Calculated properties

Compound	Symmetry	Case	Functional	Remark	Result	expt.
BaSrCuO2Se	I4/mmm	+1.5% equibiaxial strain in (001), other strain components zero	PET-MAD-S 1.6 (machine-learned potential)	without LO-TO splitting	highest Γ-point phonon frequency 415 cm^-1	-
Al3PSb2	Imm2	+3% biaxial strain in the (001) plane	DFT (r2SCAN)	-	longest Sb–X distance (X = first-shell neighbor) 2.712 angstrom; ε_⊥ (normal to the (001) plane) -2.977 %	-
silicon carbide	Imm2	at 8 GPa	GFN1-xTB (tight binding)	-	calculated E_g 1.1 eV	SiC (phase not stated) at ambient pressure: band gap = 3.0 eV (300 K, hexagonal polytype, c = 15.117 A)
Te2Se	R3m	-	rev-vdW-DF2	-	average volume per atom 31 Å³/atom	-
Ti2BTe	R-3m	in the Hf2BTe lattice	DFT-LDA	-	density of states within about 0.2 eV of the Fermi energy 0.767 states/eV per atom; average Fermi velocity 2.867 10⁵ m/s	-
TiAs2O6Cl2	P-3	-	rVV10	-	mass per unit volume 2.772 g/cm³; average nearest-neighbor distance 1.811 angstrom; length of lattice vector a 5.151 angstrom; length of lattice vector c 9.504 angstrom; average distance from the Cl site to the atoms in its nearest-neighbour shell 2.155 angstrom	-
ordered Hf0.5Ti0.5Te2	P2/m	at 6 GPa	r²SCAN+D3(BJ)	-	density of states within about 0.2 eV of the Fermi energy 0.320 states/eV per atom	-
ordered In0.75Al0.25As	Pm	-	GW (G0W0 from HSE06)	-	calculated E_g 1.1 eV	-
ordered SnS0.5Te0.5	Pmn21	-	DFT-LDA	-	calculated min. direct gap 0.773 eV	-
Ga2Se2Te	R-3m	(0001) biaxial strain, ε = +0.5%	SCAN	-	density of states within about 0.2 eV of the Fermi energy 0.271 states/eV per atom	-
In2Te5	I4/m	-	DFT (r2SCAN)	-	total (electronic + ionic) dielectric constant 21	-
tin diselenide	R-3m	-	r²SCAN+D3(BJ)	-	average volume per atom 27 Å³/atom	SnSe2 (P-3m1): volume = 25.73 Å³/atom (diffraction)
ordered Ge0.5Si2.5N4	F-43m	at 6 GPa	DD-r²SCANH	-	calculated min. direct gap 5.608 eV	-
ordered Cs0.5Rb0.5HSe	Pm	-	hybrid DFT (HSE06)	-	electron effective mass m* 0.36 mₑ	-
AuNi2In	I-4m2	-	DFT (r2SCAN)	-	product of resistivity and electron mean free path in the ab plane 13.14 10⁻¹⁶ Ω m²; ρλ along the c-axis 6.947 10⁻¹⁶ Ω m²	-
ordered Mg0.5Cd0.5Se0.75S0.25	P1	-	DFT (PBEsol)	-	Voigt–Reuss–Hill shear modulus 9.55 GPa; Hill-averaged Young's modulus 25.33 GPa; largest normal-mode wavenumber at the simulation cell's Brillouin-zone center 338.9 cm^-1; mixing enthalpy with respect to Pc MgCdSe2 and Pc MgCdS2 -7.394 meV atom⁻¹; Voigt-Reuss-Hill Poisson ratio ν_VRH 0.327; longitudinal sound speed in the polycrystalline material 2.851 km s⁻¹	-